Computed values

* CoNi2Si6 in Immm, neutral Co_i, 36-atom cell: PBE density of states within about 0.4 eV of the Fermi level 0.204 states/eV per atom
* (010)-oriented ordered Cd0.5Zn0.5S0.5Se0.5 surface in Pmc2_1, 7.0 Å film: LDA ionization potential 6.06 eV
* ordered Ga0.5Al0.5P0.25As0.75 in P-4m2, Si_Ga, under +0.5% of biaxial strain in the (001) plane (on the ordered crystal's own axes), 1 in 8: PBEsol lattice constant a 3.994 Å, lattice constant c 11.07 Å, mean distance from the doped site to its 4 nearest neighbours 2.389 Å, change in volume per atom -0.640 %
* Co in Fm-3m: PBEsol volume 10.4 Å³ per atom [observed: volume = 11.17 Å³/atom (diffraction)]
* Bi4La3Pt3 in I-43d, neutral V_Pt, 40-atom cell, from the pure elements: PET-OMAD-S (machine-learned potential) formation energy 1.15 eV
* ZnInAlO4 in Imma, Ni substituting for In, 1 in 4: r2SCAN lattice constant a 5.823 Å, lattice constant b 6.011 Å, lattice constant c 8.531 Å, mean distance from the doped site to its 6 nearest neighbours 1.971 Å, change in volume per atom -3.590 %
* GaSBr in Pmmn: r2SCAN computed band gap 1.75 eV
* Hf2Zr2N3 in R3m: PBEsol (remark: doubtful) density of states within about 0.4 eV of the Fermi level 0.435 states/eV per atom
* SnHfO4 in Cmmm, neutral Hf vacancy, 24-atom cell: PBEsol net spin moment of the cell 3.937 μB, largest spin moment on one atom 0.595 μB
* pyrite-type NiS2: PBEsol volume 14.0 Å³ per atom [observed: volume = 15.33 Å³/atom (diffraction)]
* Ge4SiSn in P3m1, neutral Sn_Ge (next to 3 Ge and 1 Sn), 24-atom cell, from the pure elements: PBE (remark: doubtful: it includes the strain energy of another functional's geometry) formation energy 0.40 eV
* Ba2MoO8SrTi in R3m: PBEsol (remark: doubtful) mean distance from Ba to its 4 nearest neighbours 2.684 Å